HgZn$_2$Se$_2$Te (P3m1, #156), (11$\bar{2}$0) surface, 6.3 Å thick; HSE06; calculated minimum direct band gap: 2.128 eV
RhCoZnGa (F$\bar{4}$3m, #216); PBEsol; density of states within about 0.4 eV of the Fermi energy: 0.610 states/eV per atom
Hf$_2$TiOs (P4/mmm, #123); WC; density of states within about 0.4 eV of the Fermi energy: 1.138 states/eV per atom
Ta3Cu2 (I4/mmm), neutral Ta vacancy (14-fold site), 25-atom cell; LDA; density of states within about 0.4 eV of the Fermi energy: 0.613 states/eV per atom
MgPb$_3$SnS$_5$ (Cm, #8), neutral Mg self-interstitial (Mg$_{i}$), 30-atom host supercell; LDA; calculated highest occupied to lowest unoccupied eigenvalue gap: 0.467 eV
MgHg2Te3 (Imm2), (010) surface, 13.8 Å film; PET-MAD-S 1.6+D3(BJ) (machine-learned potential); γ$_{surf}$: 0.29 J m⁻²
La2CoPtO6 (P21/c), (010) surface, 11.6 Å film; HSE06; largest atomic spin magnetic moment: 2.948 Bohr magnetons
Cd$_5$Zn$_3$S$_8$ (P3m1, #156), neutral Zn vacancy (V$_{Zn}$) (site 3 of 3), 48-site supercell, all Δμ = 0 relative to the elemental phases; PET-OMAD-S (machine-learned potential); defect formation enthalpy ΔH$_f$: 3.85 eV
Rb2NaInI4 (P2/m), Br substituting for I (next to 2 In, 1 Na and 3 Rb), 1 in 16; r²SCAN+D3(BJ); calculated largest eigenvalue gap in the neighborhood of the Fermi level: 3.133 eV; calculated highest occupied to lowest unoccupied eigenvalue gap: 3.133 eV
Ba$_2$PN$_3$ (P$\bar{1}$, #2), Pb dopant on a Ba site (Pb$_{Ba}$) (11-fold site), 1-in-12 replacement; HSE06; calculated largest eigenvalue gap in the neighborhood of the Fermi level: 3.060 eV; calculated highest occupied to lowest unoccupied eigenvalue gap: 3.060 eV
Tl2HgSiSe4 (I-42m), neutral H interstitial, 32-atom cell; r2SCAN; maximum host-atom displacement: 1.143 Å
AgCu3In (P-1), (001) surface, 12.1 Å film; HSE06; density of states within about 0.2 eV of the Fermi energy: 0.301 states/eV per atom
Pt$_2$BiTe$_3$ (P$\bar{3}$m1, #164), neutral Te vacancy (V$_{Te}$), 36-site supercell, all Δμ = 0 relative to the elemental phases; PBEsol; defect formation enthalpy ΔH$_f$: 2.08 eV
CdPbTa$_2$O$_7$ (Imma, #74); MACE-MPA-0+D3(BJ) (machine-learned potential); S-wave velocity of the polycrystalline material: 3.096 km s⁻¹; θ$_D$ from the mean sound velocity: 430.8 K
Mg$_4$ZrZn$_5$ (P4/mmm, #123), (110) surface, 6.8 Å thick; PBEsol (remark: doubtful); density of states within about 0.2 eV of the Fermi energy: 0.539 states/eV per atom
Y$_2$FeIrGa$_4$ (Amm2, #38); PBEsol (remark: not the ground state); longitudinal sound speed in the polycrystalline material: 4.432 km s⁻¹; S-wave velocity of the polycrystalline material: 2.269 km s⁻¹; θ$_D$ from the mean sound velocity: 291.8 K
Th$_2$Al$_2$C$_3$ (Pnnm, #58), La dopant on a Th site (La$_{Th}$), 1-in-8 replacement; r²SCAN+SOC; substitutional energy: 0.91 eV
CoPtPdNi (I$\bar{4}$m2, #119), (100) surface, 7.5 Å thick; EAM (force field); γ$_{surf}$: 2.10 J m⁻²
CoC$_{14}$N$_2$H$_{18}$O$_5$ (Pm, #6), F dopant on an O site (F$_{O}$) (site 1 of 5), 1-in-5 replacement; r²SCAN+rVV10; cell spin magnetic moment: 2 Bohr magnetons; largest atomic spin magnetic moment: 2.411 Bohr magnetons
Ba$_3$Ti$_2$InO$_9$ (P$\bar{3}$m1, #164); r2SCAN; a-axis length: 5.768 Å; lattice constant c: 7.086 Å
PbTiO$_3$ (P2$_1$/m, #11), neutral O vacancy (V$_{O}$) (2-fold site), 30-site supercell, all Δμ = 0 relative to the elemental phases; MACE-MPA-0 (machine-learned potential); defect formation enthalpy ΔH$_f$: 4.54 eV
Y$_{15}$AuO$_{24}$ (R$\bar{3}$, #148); r2SCAN; largest atomic spin magnetic moment: 0.875 Bohr magnetons
Ca$_4$IrO$_6$ (R$\bar{3}$c, #167); r2SCAN; a-axis length: 9.320 Å; lattice constant c: 11.14 Å; vs measured: a = 9.303, c = 11.086 Å (rhombohedral K4CdCl6-type, single crystal, hexagonal setting, single-crystal X-ray diffraction)
Sc$_3$ZnO (Pm$\bar{3}$m, #221); r2SCAN; a-axis length: 4.346 Å; density ρ: 4.374 g/cm³; average nearest-neighbor distance ⟨d$_{NN}$⟩: 2.353 Å; average nearest-neighbor distance around Zn (CN = 12): 3.073 Å
Ta$_2$NbWC$_2$ (P3m1, #156), (11$\bar{2}$0) surface, 6.2 Å thick; r2SCAN; density of states within about 0.2 eV of the Fermi energy: 0.696 states/eV per atom
Zr$_2$Sn$_4$S$_5$ClSe$_6$ (Pm, #6), small pair separation; mBEEF (remark: doubtful: it includes the strain energy of another functional's geometry); energy of the pair relative to the two isolated defects: -0.081 eV
Pd$_5$Cu$_2$Sb (Fmmm, #69), neutral Sb on the Pd site (Sb$_{Pd}$) (site 2 of 3), 32-atom host supercell; r2SCAN; mean radial displacement of the defect's first coordination shell (positive outward): 0.010 Å; maximum host-atom displacement: 0.327 Å
Rh$_2$AgGa$_2$ (P4/mbm, #127), (100) surface, 3.5 Å thick; HSEsol; work function φ: 4.18 eV
In$_5$GaAs$_6$ (P3m1, #156), P dopant on an As site (P$_{As}$) (site 6 of 6), 1-in-18 replacement; r²SCAN+D3(BJ)-ATM; substitutional energy: 0.00 eV
SrLa$_4$Te$_5$ (I4/mmm, #139); MACE-MPA-0 (machine-learned potential); incompressibility: 50 GPa
La$_3$RhAl$_3$Ge$_2$ (P$\bar{6}$2m, #189), (10$\bar{1}$0) surface, 12.5 Å thick; r²SCAN+D3(BJ)-ATM+SOC; work function φ: 2.57 eV
Ti$_3$Ir$_2$Ge$_3$ (P$\bar{6}$2m, #189), neutral Ge vacancy (V$_{Ge}$), 24-site supercell, all Δμ = 0 relative to the elemental phases; r2SCAN; defect formation enthalpy ΔH$_f$: 2.20 eV